Crystal; Symmetry; System; Method; Result; experiment
MgCrO₄; Cmcm; -; DFT (PBEsol); cell volume per atom 12.1 Å3/atom; volume 11.78 Å³/atom (diffraction)
HfCoGe₂Si₂; C2; P = 5 GPa; DFT-LDA; calculated band gap Eg 0.00 eV; -